{"compound": "BaCa2Al", "space_group": "P4/mmm", "system": "in the unit cell of BaCa2Mg", "method": "r²SCAN+SOC", "remark": "doubtful", "density of states within about 0.2 eV of the Fermi level [states/eV per atom]": 1.091}
{"compound": "Tl4BiSb3", "space_group": "I4/mmm", "system": "in the unit cell of In4BiSb3", "method": "vdW-DF-cx", "density of states within about 0.2 eV of the Fermi level [states/eV per atom]": 0.500}
{"compound": "C15 LaCo2", "method": "r²SCAN+rVV10", "density of states within about 0.2 eV of the Fermi level [states/eV per atom]": 0.982, "spin polarisation near the Fermi level [%]": -41.88, "largest spin moment on one atom [μB]": 1.153}
{"compound": "Pt2Pd2Cd", "space_group": "Immm", "method": "r²SCAN+D3(BJ)", "density of states within about 0.2 eV of the Fermi level [states/eV per atom]": 0.979}
{"compound": "NiSi2", "space_group": "Fm-3m", "system": "+2% biaxial strain in the (001) plane, other dimensions held", "method": "r²SCAN", "density of states within about 0.2 eV of the Fermi level [states/eV per atom]": 0.279, "mean Fermi velocity [10⁵ m/s]": 6.827, "Drude plasma energy (mean over directions) [eV]": 5.489, "Drude plasma energy (in the basal plane) [eV]": 5.529, "Drude plasma energy (along c) [eV]": 5.409, "resistivity times mean free path, ρλ (mean over directions) [10⁻¹⁶ Ω m²]": 13.56, "measured": "unstrained NiSi2 (Fm-3m): plasma energy = 4.6 eV (Drude fit to optical constants); unstrained NiSi2 (Fm-3m): plasma energy = 4.6 eV"}
{"compound": "NiAs-type AlAs", "space_group": "P63/mmc", "system": "-1% uniaxial strain along [0001]", "method": "AM05", "density of states within about 0.2 eV of the Fermi level [states/eV per atom]": 0.180, "mean Fermi velocity [10⁵ m/s]": 7.182, "energy relative to the unstrained cell [meV/atom]": 0.393, "uniaxial stress, positive in tension [GPa]": -0.946}
{"compound": "HfTaW2Si2", "space_group": "Fmm2", "method": "MS-B86bl", "density of states within about 0.2 eV of the Fermi level [states/eV per atom]": 0.710}
{"compound": "NbMo4Si", "space_group": "Amm2", "method": "LDA", "density of states within about 0.2 eV of the Fermi level [states/eV per atom]": 0.831}
{"compound": "Cu5SnSb", "space_group": "P4/mmm", "method": "vdW-DF3-opt1", "density of states within about 0.2 eV of the Fermi level [states/eV per atom]": 0.288}
{"compound": "ordered Mg1.5Zn0.5Ag", "space_group": "P4/mmm", "method": "HSE", "density of states within about 0.2 eV of the Fermi level [states/eV per atom]": 0.248, "shear modulus (Hill average) [GPa]": 26.51, "Young's modulus (Hill average) [GPa]": 69.23, "elastic constant C11 [GPa]": 67.76, "elastic constant C12 [GPa]": 55.52, "elastic constant C13 [GPa]": 51.19}
{"compound": "Mn2FeMoO6", "space_group": "R3", "method": "optB88-vdW", "remark": "doubtful", "density of states within about 0.2 eV of the Fermi level [states/eV per atom]": 0.670, "spin polarisation near the Fermi level [%]": -50.05, "largest spin moment on one atom [μB]": 3.653, "measured": "ordered moment = 4 μB (for Mn, 10 K, powder neutron diffraction)"}
{"compound": "LaRu", "space_group": "P63/mmc", "method": "WC", "remark": "doubtful", "density of states within about 0.2 eV of the Fermi level [states/eV per atom]": 0.534}
{"compound": "V6PtMg", "space_group": "Pm-3", "method": "HSE", "density of states within about 0.2 eV of the Fermi level [states/eV per atom]": 0.778}
{"compound": "ordered Sn0.5Ge1.5C", "space_group": "Cm", "method": "GGA-PBEsol", "density of states within about 0.2 eV of the Fermi level [states/eV per atom]": 0.314}
{"compound": "YNb2Ru3", "space_group": "P4/mmm", "method": "OFR2", "density of states within about 0.2 eV of the Fermi level [states/eV per atom]": 0.908}
{"compound": "Zr3SSeTe4", "space_group": "P3m1", "system": "(0001)-plane biaxial strain: -1%", "method": "HSE03+SOC", "density of states within about 0.2 eV of the Fermi level [states/eV per atom]": 0.166}
{"compound": "TiWCu", "space_group": "P4/nmm", "system": "(110)-plane biaxial strain: +2.4%", "method": "GGA-PBEsol", "density of states within about 0.2 eV of the Fermi level [states/eV per atom]": 0.542, "Drude plasma energy (mean over directions) [eV]": 4.371, "resistivity times mean free path, ρλ (mean over directions) [10⁻¹⁶ Ω m²]": 11.78, "energy relative to the unstrained cell [meV/atom]": 16.78, "mean in-plane stress, positive in tension [GPa]": 7.518}
{"compound": "YTe", "space_group": "P4/nmm", "system": "in the unit cell of ScTe", "method": "LDA", "density of states within about 0.2 eV of the Fermi level [states/eV per atom]": 0.424, "mean Fermi velocity [10⁵ m/s]": 6.382}
{"compound": "ordered HfSSe0.5Te0.5", "space_group": "P3m1", "method": "r²SCAN+rVV10", "density of states within about 0.2 eV of the Fermi level [states/eV per atom]": 0.209}
{"compound": "SnSTe", "space_group": "R-3m", "method": "rVV10", "density of states within about 0.2 eV of the Fermi level [states/eV per atom]": 0.477}
{"compound": "Cu7Si", "space_group": "Fm-3m", "system": "+1% uniaxial strain along [110], other dimensions held", "method": "PBEsol+D3(BJ)", "density of states within about 0.2 eV of the Fermi level [states/eV per atom]": 0.275}
{"compound": "Al4N2PSb", "space_group": "Pm", "system": "uniaxially strained by +0.5% along [001]", "method": "LDA", "density of states within about 0.2 eV of the Fermi level [states/eV per atom]": 0.115, "energy relative to the unstrained cell [meV/atom]": 0.188, "uniaxial stress, positive in tension [GPa]": 0.648}
{"compound": "BaZnInSn", "space_group": "R3m", "method": "TM", "density of states within about 0.2 eV of the Fermi level [states/eV per atom]": 0.476, "mean Fermi velocity [10⁵ m/s]": 5.253}
{"compound": "Ta2MoCN2", "space_group": "Pm", "method": "GGA-PBEsol", "density of states within about 0.2 eV of the Fermi level [states/eV per atom]": 0.181, "shear modulus (Hill average) [GPa]": 172.5, "Young's modulus (Hill average) [GPa]": 437.9, "Drude plasma energy (mean over directions) [eV]": 3.243, "resistivity times mean free path, ρλ (mean over directions) [10⁻¹⁶ Ω m²]": 26.77, "Poisson's ratio (Hill average)": 0.269}